First-principles data

Crystal & Space group & Case & Method & Remark & Result & expt. \\
\hline
Mg2MoInO6 & R3 & +2% biaxial strain in the (0001) plane & PBEsol & - & maximum site-projected spin moment 0.468 Bohr magnetons; strain energy 7.663 meV atom⁻¹; direction-averaged in-plane stress σ_ip (positive for tension) 5.816 GPa & - \\
rhombohedral cesium hexafluoroosmate(V) & R-3m & - & AM05 & - & maximum site-projected spin moment 1.955 Bohr magnetons & - \\
wolframite-type nickel tungstate & - & - & LDA+U & - & maximum site-projected spin moment 1.770 Bohr magnetons & ordered moment = 2.25 μB (for Ni, by neutron diffraction, on a single crystal) \\
tetragonal Pb4MnSe2Te3 & I4mm & - & r²SCAN & not the ground state & maximum site-projected spin moment 4.590 Bohr magnetons & - \\